Computed values

Al<sub>2</sub>CoNiRu<sub>2</sub> in No. 10 / LAK / density of states within about 0.4 eV of the Fermi level 0.693 states/eV per atom / spin polarisation near the Fermi level -14.03 % / largest spin moment on one atom 1.751 μB
AsGaMo in No. 42, Sb-on-As substitution (SbAs), 20% Sb doping, +0.8% biaxial strain in the (110) plane / PBE / density of states within about 0.4 eV of the Fermi level 0.270 states/eV per atom
rock-salt SnS in Fm-3m / LDA / volume 23.0 Å³/atom; vs experimental value: volume 24.39 Å³/atom (diffraction)
CoCu<sub>2</sub>Ni in No. 119, (1 0 0) surface plane, 7.1 Å thin film / PBEsol / net magnetic moment 0.55 μB/atom
C<sub>4</sub>CoSc<sub>3</sub> in No. 71 / PBEsol / formation energy -0.54 eV/atom
In in Cmce, (001) surface, 7.6 Å film / PBE+D3(BJ) (remark: doubtful: it includes the strain energy of another functional's geometry) / surface energy 0.39 J/m2; vs experimental value: In (I4/mmm): mean surface energy 0.63 J/m² (generally measured just below the melting point)
TiSn3S7Se in Cm, neutral Sn vacancy (next to 6 S), 24-atom cell / r²SCAN / mean outward shift of the defect site's first shell of neighbours -0.163 Å / largest shift of a host atom 0.949 Å
FeGe<sub>2</sub>Ru<sub>3</sub>Zn<sub>2</sub> in No. 107 / PET-OMat-S (machine-learned potential) / formation energy -0.05 eV/atom